Computed values

Al3 Ga1 In2 P6 [Cm, monoclinic] / DFT-LDA / computed smallest direct gap 1.572 eV
Mn2 Pb1 Sb1 [P-6m2, hexagonal] / GGA-PBE / net magnetic moment 1.6 μB per atom
Ag1 Cu2 Sn1 [Pm, monoclinic], uniaxial strain ∥ [001]: +2.4% / GGA-PBE / volume 16 Å³ per atom
Ba2 Cu3 O7 Sc1 [Pmmm, orthorhombic] / GGA-PBE (remark: doubtful: it includes the strain energy of another functional's geometry) / formation energy -1.7 eV per atom
Hg5 S2 Se2 Te1 [I-4m2, tetragonal] / r2SCAN meta-GGA / formation energy -0.2 eV per atom
MgP2SnS6, sheet, +1.6% biaxial strain in its plane / r2SCAN meta-GGA / ionization potential 6.0 eV
L12 TiPd₃ [Pm-3m, cubic] / optB88-vdW / bulk modulus 186 GPa
SrSnO3 [R-3] / GGA-PBEsol / volume 15 Å³ per atom [measured: SrSnO3 (Pnma): volume 13.07 Å³/atom (diffraction)]
Se4 V1 W1 [P-6m2, hexagonal] / PBE+D3(BJ) / net magnetic moment 0.1 μB per atom
Al1 Ga1 In2 N4 [P3m1, trigonal], ordering with P3m1 symmetry, 10% of pairs unlike / DFT-LDA (remark: doubtful: it includes the strain energy of another functional's geometry) / formation energy -0.8 eV per atom
BaFeO3 [Pm-3m], spins ferromagnetic / BLYP / density of states within about 0.4 eV of the Fermi level 0.274 states/eV per atom / spin polarisation near the Fermi level -15.49 % / largest spin moment on one atom 2.938 μB
Mg3ZnO4 [Cmmm] / PBE+D3(BJ) / mean electron effective mass 0.30 electron masses
Hf1 N4 Ti1 Zr2 [Imma, orthorhombic], ordering with Imma symmetry, 62% of pairs unlike / r2SCAN meta-GGA (remark: doubtful: it includes the strain energy of another functional's geometry) / formation energy -2.0 eV per atom
CuSn4 [Ccce], -3% uniaxial strain along [010] / GGA-PBEsol (remark: doubtful) / density of states within about 0.2 eV of the Fermi level 0.466 states/eV per atom
Cs1 Hg1 Sb1 [P6₃/mmc, hexagonal] / GGA-PBEsol / volume 39 Å³ per atom
Mo4Se3Te5 [Pm] / PBE+D2 / hole mass (harmonic mean over directions) 1.315 m_e
Hf1 N3 Zr2 [P6₃/mmc, hexagonal] / WC (remark: doubtful: it includes the strain energy of another functional's geometry) / formation energy -1.9 eV per atom
Be3 Cu1 [C2/m, monoclinic], (010) biaxial strain, ε_∥ = -3%, ε_⊥ = 0 / DFT-LDA / density of states within about 0.2 eV of the Fermi level 0.144 states/eV per atom / energy relative to the unstrained cell 17.03 meV/atom / mean in-plane stress, positive in tension -11.41 GPa
fluorite-type CoSi2 [Fm-3m] / r2SCAN meta-GGA / density of states within about 0.2 eV of the Fermi level 0.322 states/eV per atom / mean Fermi velocity 7.920 10⁵ m/s
Mo1 S8 Ta1 V2 [P-6m2, hexagonal], (0001)-plane biaxial strain: +0.75% / GGA-PBEsol / computed band gap 0.0 eV
Pt2 S1 Se1 Te2 [P3m1, trigonal] / r2SCAN+rVV10 / density of states within about 0.2 eV of the Fermi level 0.263 states/eV per atom
platinum digermanide [Pnnm, orthorhombic], (001)-plane biaxial strain: +2% / PET-MAD-S 1.6 (machine-learned potential) / energy relative to the unstrained cell 7.910 meV/atom / mean in-plane stress, positive in tension 3.491 GPa
tin(II) oxide [Cmce, orthorhombic] / DFT-LDA / volume 17 Å³ per atom [measured: SnO (P4/nmm): volume 17.46 Å³/atom (diffraction)]
SnSi4C5 [Cm] / PET-MAD-S 1.6 (machine-learned potential) / shear modulus (Hill average) 156.7 GPa / Young's modulus (Hill average) 370.6 GPa / Poisson's ratio (Hill average) 0.183 / Vickers hardness (empirical estimate) 23.66 GPa / longitudinal speed of sound in a polycrystal 9.745 km/s / transverse speed of sound in a polycrystal 6.072 km/s